Calculated properties

We ran DFT (PBE) on PbSi5C6 [No. 157] and found that its theoretical smallest direct gap is 2.553 eV.
We ran MACE-MPA-0 (machine-learned potential) on rock-salt InAs [No. 225] and found that its formation energy is -0.05 eV/atom. In experiments on InAs (F-43m), the formation enthalpy is -58.6 kJ/mol, or -0.304 eV/atom (298 K).
When AlYO3 [No. 156] is calculated with DFT (PBE) (remark: doubtful: it includes the strain energy of another functional's geometry), the formation energy is -3.01 eV/atom. Experimentally, AlYO3 (perovskite, Pnma) has a formation enthalpy of -1813.4 kJ/mol (298 K).
We ran PET-OMAD-S (machine-learned potential) on PbSnSeS [No. 5] and found that its highest zone-centre vibration of the computed cell is 194.9 cm⁻¹.
When a free-standing 2D crystal of GeBiSbTe4 is calculated with DFT (r2SCAN) (remark: doubtful), the ionization potential is 5.16 eV.
We ran DFT (PBE) on Cu2Sb-type MnAlGe(100) surface (5.8 Å thick) and found that its surface energy is 1.42 J/m2.
We ran DFT (PBEsol) on V2CSi [No. 166] and found that its density of states within about 0.4 eV of the Fermi level is 0.909 states/eV per atom.
When wurtzite HgS(11-20) surface (8.3 Å thick) is calculated with hybrid DFT (HSE06), the ionization potential is 6.26 eV. Experiment gives HgS (phase not stated) an ionisation energy of 5.9 eV (photoelectric threshold).
We ran DFT (PBE) on α-quartz SiO2(0001) surface [No. 152] (7.3 Å thick) and found that its electron affinity is 4.78 eV. In the lab, SiO2 (amorphous) shows an electron affinity of 0.9 eV (300 K, approximate).
We ran MACE-MPA-0 (machine-learned potential) on hcp Hf(10-10) surface [No. 194] (8.3 Å thick) and found that its surface energy is 1.82 J/m2.
We ran RPBE on LaYAl6 [P-6m2] and found that its density of states within about 0.4 eV of the Fermi level is 0.336 states/eV per atom.
When a V_N[0] center (site 4 of 8) in SiGe5N8 [No. 6] (simulation box of 28 atoms) is calculated with DFT (PBE), the mean outward shift of the defect site's first shell of neighbours is -0.081 Å and the largest shift of a host atom is 0.084 Å.
When InAl3(0001) surface [No. 194] (10.3 Å thick) is calculated with DFT (PBE), the work function is 3.99 eV.
When CdAl2 [No. 71] is calculated with DFT (PBEsol) (remark: without LO-TO splitting), the highest zone-center phonon is 245 cm-1.
When a Mn_Si[0] center in Mn2FeSi [No. 225] (supercell size: 32 atoms, reference: pure elements) is calculated with SevenNet-0 (machine-learned potential) (remark: not the ground state), the formation energy is 1.65 eV.
When a V_Al[0] center (site 2 of 3) in Al3GaO6 [No. 8] (simulation box of 30 atoms) is calculated with DFT (PBE), the net spin moment of the cell is 3 μB and the largest spin moment on one atom is 0.767 μB.
We ran DFT (PBEsol) on the (111) surface of Cu [Fm-3m] (10.3 Å film) and found that its density of states within about 0.2 eV of the Fermi level is 0.316 states/eV per atom.
When TaWSi4(010) surface [No. 65] (4.0 Å thick) is calculated with DFT (r2SCAN), the density of states within about 0.2 eV of the Fermi level is 0.922 states/eV per atom.
When the (010) surface of ZrHf3O8 [Cmmm] (3.5 Å film) is calculated with DFT (PBE), the work function is 5.80 eV.
We ran MACE-MPA-0 (machine-learned potential) on a Ga_Cu center in Ba2LaCu2TaO8 [No. 123] (1 out of 4) and found that its substitution energy is -2.56 eV.
When a V_Si[0] center (4-fold site) in GeSi5N8 [No. 166] (simulation box of 28 atoms) is calculated with DFT (PBEsol), the theoretical gap between filled and empty levels is 0.000 eV.
When a v_C[0] center in NbVC [No. 156] (simulation box of 27 atoms) is calculated with DFT (PBEsol), the mean outward shift of the defect site's first shell of neighbours is 0.073 Å and the largest shift of a host atom is 0.116 Å.
When a sheet of Bi2Te3 [R-3m] (1 layer) is calculated with hybrid DFT (HSE06), the theoretical band gap is 1.51 eV. Measurements on Bi2Te3 (rhombohedral tetradymite, R-3m) find a band gap of 0.14 eV (film, 10 layers, 300 K, ARPES).
When Be3ZnSTe2Se [No. 8] is calculated with DFT (PBE), the hole mass (harmonic mean over directions) is 0.319 m_e, the shear modulus (Hill average) is 39.71 GPa, the Young's modulus (Hill average) is 98.38 GPa, the highest zone-centre vibration of the computed cell is 539.5 cm⁻¹ and the energy of mixing from Be3ZnSSe3 and Be3ZnSTe3 in the R3m structure is 19.57 meV/atom.